1. Co2 Ge5 Ti4 in No. 72: PBE magnetic moment per atom 0.00 μB/atom
2. Al1 N1, freestanding sheet: WC calculated direct band gap 3.735 eV
3. Au1 Cl6 Na2 Y1 in No. 225: PBE electron effective mass 0.39 m_e
4. B1 In4 P5 in No. 8: PET-OMAD-S (machine-learned potential) bulk modulus B 74 GPa
5. ordered AlSe0.5S0.5 in No. 160: PBEsol+D3(BJ) elastic stiffness constant C13 14.16 GPa, elastic stiffness constant C33 48.90 GPa, elastic stiffness constant C44 12.75 GPa, isotropic Poisson ratio (VRH) 0.249
6. ordered Ge0.25Si0.75 in No. 115: LDA lowest zone-center optical phonon frequency (negative if imaginary) 119.0 cm⁻¹
7. As1 In1, -3% biaxial strain parallel to (001): SevenNet-l3i5+D3(BJ) (machine-learned potential) (remark: without LO-TO splitting) ω_max(Γ) 209 cm⁻¹ [experiment: unstrained As1 In1 (F-43m): highest zone-centre phonon = 216.3 cm⁻¹ (Raman line scan)]
8. AlSb in F-43m, +1.5% biaxial strain in the (111) plane: r2SCAN atomic volume 30.0 Å³ per atom [experiment: unstrained AlSb (F-43m): volume = 28.86 Å³/atom (diffraction)]
9. Co1 Ge3 Pd2 Ti3 in No. 38, +1% axial strain in the [100] direction: PBE longest Pd–X distance (X = first-shell neighbor) 3.110 Å, mean ε_trans -0.369 %
10. ordered CdSe0.5Te0.5 in No. 160, +1.2% biaxial strain parallel to (0001): PET-OMat-S+D3(BJ) (machine-learned potential) (remark: without LO-TO splitting) ω_max(Γ) 172 cm⁻¹
11. Cr2 Li3 Zn3 in No. 99, +0.5% biaxial strain parallel to (001): PBE DOS within ~0.2 eV of E_F 0.508 states/eV per atom, spin polarization near E_F -13.47 %, max. atomic spin moment m_s 3.671 μB, elastic strain energy 0.059 meV/atom, average in-plane stress (σ_xx + σ_yy)/2 (tensile > 0) 0.181 GPa
12. Bi2 Te1 in No. 164, +1.5% biaxial strain parallel to (0001): PBE (remark: doubtful) DOS within ~0.4 eV of E_F 0.563 states/eV per atom
13. Ni1 Pd2 Pt1 Si4 in No. 6, -2.4% biaxial strain parallel to (001): PET-OMat-S (machine-learned potential) atomic volume 14.1 Å³ per atom
14. S2 Te2 W1 Zr1 in No. 187, using the WReS2Te2 cell parameters: r2SCAN+D3(BJ) calculated VBM–CBM gap 0.00 eV
15. Nb1 O4 Tl1 in No. 65: PBE electron effective mass 0.28 m_e
16. Fe1 Ni6 Pt1 in No. 225, biaxially strained by +1.5% in the (001) plane, cell otherwise fixed: PBEsol DOS within ~0.2 eV of E_F 1.179 states/eV per atom, spin polarization near E_F -69.28 %, max. atomic spin moment m_s 2.995 μB, average in-plane stress (σ_xx + σ_yy)/2 (tensile > 0) 7.016 GPa
17. Ba2 O6 Ti1 Zr1 in No. 225, uniaxial strain ∥ [110]: -1.5%, transverse dimensions constant: rigid-ion Morse (force field) elastic strain energy 2.972 meV/atom, uniaxial tensile stress (negative in compression) -4.692 GPa
18. B4 Co1 Fe7 in No. 35: vdW-DF-cx magnetic moment per atom 1.02 μB/atom
19. Hf3 S2 Se8 Ta2 in No. 8, -1% biaxial strain parallel to (010): PBE+D3(BJ) atomic volume 21.9 Å³ per atom
20. La7Co4Ni12 in I-42m: PBE max. atomic spin moment m_s 0.920 μB
21. Co1 Ni2 Si6 in No. 71, -1.5% axial strain in the [100] direction: MACE-MPA-0 (machine-learned potential) elastic strain energy 1.622 meV/atom, uniaxial tensile stress (negative in compression) -2.595 GPa
22. S4 Sn1 V1, freestanding sheet, uniaxial strain of -1% in the sheet plane, transverse to the shortest primitive vector: PBEsol magnetic moment per atom 0.11 μB/atom
23. C1 Nb1 Ta1 in No. 164: r2SCAN (remark: doubtful) elastic stiffness constant C44 113.0 GPa, isotropic Poisson ratio (VRH) 0.284, longitudinal sound velocity v_l (polycrystalline) 6.112 km s⁻¹, aggregate shear-wave velocity V_S 3.357 km s⁻¹, Θ_D (elastic) 462.6 K
24. ordered Cd0.875Zn0.125Se in No. 156: r2SCAN atomic volume 28.1 Å³ per atom